Calculated properties

With HSE06@PBE, we obtain for wurtzite InP a calculated band gap E_g of 1.4 eV. Measurements on InP (P63mc) find a band gap of 1.42 eV (nanostructure, 300 K, photoluminescence).
With PET-MAD-S 1.6 (machine-learned potential), we obtain for HfZrNbTe6 in Cm (remark: doubtful: it includes the strain energy of another functional's geometry) a formation enthalpy of -0.8 eV/atom.
With r²SCAN, we obtain for Co3Ni4Sn4 intermetallic in P3m1 an electronic density of states near the Fermi level (within about 0.4 eV) of 0.680 states/eV per atom, a spin polarization near the Fermi level of -39.18 % and a maximum local spin moment of 1.370 μB.
Calculations on the (110) facet of cubic diamond (C) (3.8 Å film, hydrogen-capped) with vdW-DF2 yield a valence band maximum below the vacuum level of 4.5 eV.
Calculations on ZnGeAs2 in R3m with PBE+D3(BJ) yield an electronic density of states near the Fermi level (within about 0.2 eV) of 0.154 states/eV per atom and an average band velocity magnitude at E_F of 4.777 10⁵ m/s.
Calculations on the (001) facet of rocksalt CdSe (8.5 Å film) with PBEsol yield a mean nearest-neighbour (NN) spacing of 2.764 Å, a film thickness measured between the outermost atomic centers of 5.707 Å and a separation of the closest pair of atoms of 2.715 Å.
With PBE, we obtain for the (11-20) facet of ordered InP0.5Sb0.5 in P3m1 (4.4 Å film) a valence band maximum below the vacuum level of 5.1 eV.
With PBEsol, we obtain for the (111) facet of Cs2GeCl6 in Fm-3m (11.8 Å film) a valence band maximum below the vacuum level of 6.5 eV.
With optB86b-vdW, we obtain for a 2D sheet of SnPtS2Se2 in C2/m (2 layers) a valence band maximum below the vacuum level of 5.8 eV.
Calculations on bismuth replacing antimony in ordered AlAs0.75Sb0.25 in Pmm2 (1 in 4) with PBE+D3(BJ) (remark: doubtful: it includes the strain energy of another functional's geometry) yield a substitution energy of 0.6 eV.
With PBE, we obtain for zirconium replacing hafnium in hafnium titanium nitride HfTi2N3 in P-3m1 (1 in 4) a lattice parameter along the a axis of 3.095 Å, a cell length c of 7.497 Å, a mean dopant-site bond length (CN = 6) of 2.248 Å and a change in average atomic volume of 0.265 %.
Calculations on a neutral N interstitial in Sc2InAlN4 in R-3m (32-atom cell) with PBEsol yield a maximum atomic displacement in the host lattice of 0.356 Å.
Calculations on the (100) facet of o-HfO2 in Pca21 (5.3 Å film) with PET-MAD-S 1.6 (machine-learned potential) yield a surface energy γ of 1.4 J/m2.
With PBE+D4, we obtain for a neutral native aluminum interstitial in GaAl4As3Sb2 in Cm (30-atom cell, from the pure elements) (remark: doubtful: it includes the strain energy of another functional's geometry) an E_f of 2.2 eV.
Calculations on the hafnium tantalum niobium nitride HfTa3Nb2N6 in Cm with PBE yield an average bond length from Nb to its 6 closest atoms of 2.264 Å and an average bond length from Ta to its 6 closest atoms of 2.215 Å.
Calculations on the (010) facet of magnesium cadmium oxide Mg2CdO3 in Immm (8.9 Å film) with HSE06@PBE yield a calculated lowest direct bandgap of 3.361 eV.
Calculations on a neutral In interstitial in AgInS2 in Fdd2 (under -1% of biaxial strain in the (110) plane, 32-atom cell, from the pure elements) with LDA (remark: doubtful: it includes the strain energy of another functional's geometry) yield an E_f of 2.0 eV.
Calculations on a neutral O vacancy (10-fold site) in Hf3NbO8 in I-42m (24-atom cell) with PBE yield an average nearest-neighbor outward relaxation at the defect site of -0.101 Å and a maximum atomic displacement in the host lattice of 0.266 Å.
With PW91, we obtain for the (11-20) facet of tin silicide SnSi5 in P3m1 (4.0 Å film, hydrogen-capped) a valence band maximum below the vacuum level of 5.2 eV.
Calculations on BiSb3Te6 in Cm with PBE+D3(BJ) yield a lattice parameter along the a axis of 15.22 Å, a length of lattice vector b of 4.256 Å and a cell length c of 9.692 Å.
Calculations on ordered Sn0.5Ge0.5O2 in Pnc2 with PBE0@PBE yield a calculated band gap E_g of 3.9 eV.
With MACE-MPA-0 (machine-learned potential), we obtain for neutral antisite iron on the titanium sublattice in titanium iron boride TiFeB2 in Pmn21 (32-atom cell, from the pure elements) (remark: not the ground state) an E_f of 1.4 eV.
Calculations on the neutral germanium vacancy (site 2 of 2) in GeSi2N4 in Pm (42-atom cell) with RPBE+D3 yield a total spin moment m_s of the cell of 4 μB and a maximum local spin moment of 0.670 μB.
With PBEsol, we obtain for nitrogen replacing oxygen in ZrOS in P213 (12.5% N) a calculated widest DOS gap near the Fermi level E_F of 2.244 eV and a calculated electronic gap between occupied and empty levels of 0.000 eV.
Calculations on the neutral oxygen vacancy in alpha-LiAlO2 in R-3m (under -0.75% of biaxial strain in the (0001) plane ({111} on the underlying cubic axes), 28-atom cell, from the pure elements) with PBE (remark: doubtful: it includes the strain energy of another functional's geometry) yield an E_f of 6.6 eV.
Calculations on the (110) facet of MnFe intermetallic in P4/mmm (5.1 Å film) with PBEsol (remark: doubtful) yield a mean nearest-neighbour (NN) spacing of 2.393 Å, a film thickness measured between the outermost atomic centers of 3.364 Å and a separation of the closest pair of atoms of 2.386 Å.
Calculations on the (100) facet of orthorhombic PtSi in Pnma (11.2 Å film) with PW91 (remark: doubtful: it includes the strain energy of another functional's geometry) yield a surface energy γ of 1.4 J/m2.
Calculations on LaSnPb2 in P4/mmm with PET-OMat-S (machine-learned potential) yield a bulk modulus K of 47 GPa.
Calculations on the (10-10) facet of hcp Ni (12.9 Å film) with PBE yield a mean nearest-neighbour (NN) spacing of 2.452 Å, a film thickness measured between the outermost atomic centers of 11.26 Å and a separation of the closest pair of atoms of 2.412 Å.
With PBE+D3(BJ), we obtain for neutral antisite molybdenum on the vanadium sublattice in MoVS2Te2 in P3m1 (24-atom cell) (remark: doubtful) an electronic density of states near the Fermi level (within about 0.4 eV) of 0.345 states/eV per atom and a spin polarization near the Fermi level of -21.03 %.
With PBEsol, we obtain for lead replacing zirconium in ordered Zr0.25Ti0.75N in Pm-3m (1 in 4) an electronic density of states near the Fermi level (within about 0.4 eV) of 0.399 states/eV per atom.
Calculations on Fe6Co4NiPd in I4/mmm with PBE yield a magnetization M of 2.0 μB/atom.